DFT results

formula  symmetry  case  theory  remark  calculated E_g^dir [eV]  expt.
PbSi3C4  Pmm2  on the lattice of SnSi3C4  PBE0  -  2.655  -
Ge2SiN4  I-42d  -  DFT-LDA  -  2.777  -
quartz (silicon dioxide)  P3121  -  DFT (PBE)  -  6.091  SiO2 (P42/mnm): optical gap = 8.75 eV (single crystal, 290 K, optical absorption threshold)
Cs6ZnSnS6  Cm  +2.4% biaxial strain in the (100) plane  HSE06@PBE  -  3.066  -
Cs2Te  Fm-3m  -  GW (G0W0@LDA)  -  3.414  Cs2Te (Pnma): band gap = 3.3 eV
cooperite (platinum monosulfide)  -  -1% biaxial strain in the (001) plane  GW (G0W0@PBE)  -  1.038  unstrained PtS (P42/mmc): optical gap = 0.8 eV (298 K)
4H-SiC  P63mc  started as P63mc (form 1)  revPBE  -  3.391  SiC (cubic, F-43m): smallest direct gap = 6.0 eV (300 K)
titania(B)  C2/m  at 6 GPa  HSE06 hybrid DFT  -  4.619  TiO2 (anatase, I41/amd) at ambient pressure: smallest direct gap = 3.5 eV
Rh2O3(II)-type indium sesquioxide  -  -  DFT-LDA  -  0.875  In2O3 (Ia-3): band gap = 2.7 eV
CdI2-type tin(IV) selenide  -  -  GW (G0W0@PBE)  -  1.351  smallest direct gap = 1.62 eV (optical measurement)
Ge2BiSbSe5  R3m  +0.5% biaxial strain in the (0001) plane  rev-vdW-DF2  doubtful: the gap is so narrow that the bands may be crossed or inverted  0.244  -
zirconium(IV) sulfide (ZrS2)  P42/nmc  -  r2SCAN meta-GGA  -  1.247  -
SnGeSe2  Pmc21  +1% uniaxial strain along [100]  HSE06@PBE  -  1.136  -
HfZr2TiO8  Cmm2  -  GW (G0W0@PBEsol)  -  4.344  -
BaSrTiHfO6  I-4  -  DFT-LDA  -  2.522  -
ZrSn2S3Se3  P3m1  -  HSE06 hybrid DFT  -  1.608  -
GaAlSb2  R3m  at 0.5 GPa  HSE06@PBE  -  0.726  -
cubic perovskite caesium calcium fluoride  Pm-3m  +3% biaxial strain in the (001) plane  GW (G0W0@PBE)  -  9.945  -
Ba2CaMoO6  Fm-3m  at 3 GPa  PBE0@PBE  -  4.774  -
BiInSe3  -  freestanding sheet  HSE06@PBE  -  1.968  -
Mg2Pb3Se5  I4/mmm  -  DFT (PBE)  -  0.723  -
ScAlGa6O12  P1  +1.5% biaxial strain in the (001) plane  HSE06 hybrid DFT  -  4.181  -
trimanganese tetroxide (Mn3O4)  Fdd2  -2.4% uniaxial strain along [001], other dimensions held  optB88-vdW  -  0.717  -
h-boron nitride  -  -2.4% biaxial strain in the (0001) plane  HSE06@PBE  -  5.045  BN (hexagonal (h-BN), P63/mmc): smallest direct gap = 6.4 eV (film, 300 K, photocurrent spectroscopy)